Formula	Space group	System	Method	Remark	Result	experimental value
In₇Au₄Sb	Amm2, #38	+3% uniaxial strain along [010]	vdW-DF2	-	density of states within about 0.4 eV of the Fermi energy 0.333 states/eV per atom	-
Ga₃Sc₄N₇	C2/m, #12	-	GGA-PBEsol	without LO-TO splitting	maximum zone-center phonon frequency (no LO-TO splitting) 689 cm-1	-
cristobalite-like boron arsenate	-	-	GGA-PBE	-	calculated minimum direct band gap 4.728 eV	-
CaCN2	R-3m	+1.5% shear strain between [0001] and [1-100]	GGA-PBE	-	average nearest-neighbor distance 1.548 Å; distance from calcium to the closest atom in its first coordination shell 2.482 Å; maximum distance from Ca to its first-shell neighbors 2.482 Å	-
2H-tungsten(IV) selenide	-	-1.6% uniaxial strain along [1-100]	B3PW91	-	calculated band gap Eg 1.79 eV	unstrained WSe2 (2H, P63/mmc): band gap 1.2 eV (bulk, indirect)
Al₃AsSb₂	P3m1, #156	-	PET-OMAD-S (machine-learned potential)	-	compression modulus 55 GPa	-
ordered In₀.₄Ga₀.₄Al₀.₂P	C2, #5	C2 order	GFN1-xTB (tight binding)	-	longitudinal sound velocity vl (polycrystalline) 5.444 km/s; polycrystalline transverse sound velocity 2.895 km/s; Debye temperature from elastic constants 336.3 K	-
BiFeSrBaSe₆	F4̄3m, #216	-	SCAN	-	density of states within about 0.2 eV of the Fermi energy 0.507 states/eV per atom; spin polarisation near the Fermi level 25.12 %; max. atomic spin moment ms 3.242 μ_B	-
Bi₃Cd₂Ba₃	P4̄m2, #115	-	GGA-PBE	-	V/N 39.7 Å³/atom	-
ordered MoS₁.₅Se₀.₅	P3m1, #156	-	HSE	-	calculated band gap Eg 1.25 eV	MoS1.5Se0.5 (alloy, P63/mmc): optical gap 1.79 eV (1 layer, photoluminescence)
InSbCl3I3	P3	-	PBE+D3(BJ)	doubtful	hole effective mass (harmonic mean over directions) 3.989 m0	-
ordered Cd₀.₅Hg₀.₅Se	P4̄m2, #115	-1% biaxial strain in the (001) plane	SevenNet-l3i5+D3(BJ) (machine-learned potential)	-	elastic strain energy 0.596 meV atom⁻¹; average in-plane stress (σxx + σyy)/2 (tensile > 0) -0.328 GPa	-
Mn₄RbF₁₃	I4̄, #82	-	PBE+U	-	V/N 15.8 Å³/atom	-
PbAg₂GeSe₄	Ama2, #40	on the lattice of Ag2PbGeS4	HSE06@PBE	-	calculated band gap Eg 1.23 eV	-
AlSn₃N	Pm3̄m, #221	-	GGA-PBEsol	-	density of states within about 0.2 eV of the Fermi energy 0.488 states/eV per atom	-
ordered HfSSe₀.₅Te₀.₅	-	isolated sheet, +1.2% biaxial strain in its plane	GGA-PBEsol	-	VBM depth below vacuum 4.93 eV	-
ZnCaO₂	P3m1, #156	-1% biaxial strain in the (0001) plane	GGA-PBEsol	-	out-of-plane strain normal to (0001) 0.752 %	-
rhombohedral bismuth iron oxide	R3c, #161	+2.4% biaxial strain in the (0001) plane	GGA-PBEsol	-	magnetic moment 0.00 μB per atom	BiFeO3 (perovskite): saturation moment per atom 0.01 μB (in a saturating field, 5 K, weak ferromagnetism of canted antiferromagnet, epitaxial film, SQUID magnetometry)
Zn₂Na	P6/mmm, #191	at 16 GPa	SevenNet-0 (machine-learned potential)	-	V/N 15.1 Å³/atom	-
NiCoSi₄	P4/mmm, #123	+1% biaxial strain in the (001) plane	GFN1-xTB (tight binding)	-	softest optical mode frequency at q = 0 (negative if unstable) -47.45 cm-1	-
gamma-gallium monoselenide	-	+2.4% biaxial strain in the (0001) plane	r²SCAN	-	hole effective mass (harmonic mean over directions) 0.250 m0	GaSe (phase not stated): hole mass 0.5 m_e (density-of-states, approximate value, p-type, Hall constant)
trimagnesium diantimonide	P3̄m1, #164	on the lattice of Mg3Bi2	GGA-PBEsol	doubtful	C44 11.33 GPa; VRH Poisson's ratio 0.315; longitudinal sound velocity vl (polycrystalline) 3.738 km/s; polycrystalline transverse sound velocity 1.943 km/s; Debye temperature from elastic constants 212.8 K	unstrained Mg3Sb2 (P-3m1): longitudinal speed of sound 3.794 km/s (polycrystal, resonant ultrasound spectroscopy), transverse speed of sound 1.98 km/s, Debye temperature 241 K (single crystal, calorimetric, T^3 term of low-temperature heat capacity)
ordered Na₀.₅Li₀.₅BO₂	I4̄, #82	-	GGA-PBE	-	a 4.476 Å; c 19.45 Å; volumetric mass density 2.953 g cm⁻³; average nearest-neighbor distance 1.656 Å; distance from lithium to the closest atom in its first coordination shell 2.081 Å; maximum distance from Li to its first-shell neighbors 2.157 Å	-
Na₆SbBi	P6̄m2, #187	-	HSE	-	calculated minimum direct band gap 0.474 eV	-
ReTiS₄	P6̄m2, #187	-	DFT-LDA	-	magnetic moment 0.00 μB per atom	-
FeAgRbO₂	Cccm, #66	-	PBE+U	-	a 9.881 Å; unit cell dimension b 11.70 Å; c 6.199 Å	-
NbTiHf₂N₄	Pmmm, #47	-	PET-OMat-S (machine-learned potential)	-	softest optical mode frequency at q = 0 (negative if unstable) 97.42 cm-1	-
In₆PNAs₂Sb₂	Cm, #8	+3.6% shear strain between [100] and [010]	r²SCAN	-	average nearest-neighbor distance 2.499 Å; distance from nitrogen to the closest atom in its first coordination shell 2.197 Å; maximum distance from N to its first-shell neighbors 2.407 Å	-
AuMn₂Si	P4/mmm, #123	-	GGA-PBEsol	-	V/N 13.0 Å³/atom	-
InBi	Fm-3m	-	GGA-PBEsol	-	density of states within about 0.2 eV of the Fermi energy 0.634 states/eV per atom; average vF 11.13 10⁵ m/s	-
Nb₂TaC₃	Cmmm, #65	-	GGA-PBEsol	-	V/N 11.0 Å³/atom	-
TiO2-II	Pbcn	+1% biaxial strain in the (100) plane	GFN1-xTB (tight binding)	doubtful	conduction-band effective mass 4.35 m0	unstrained TiO2 (anatase, I41/amd): electron mass 1 m_e (single crystal)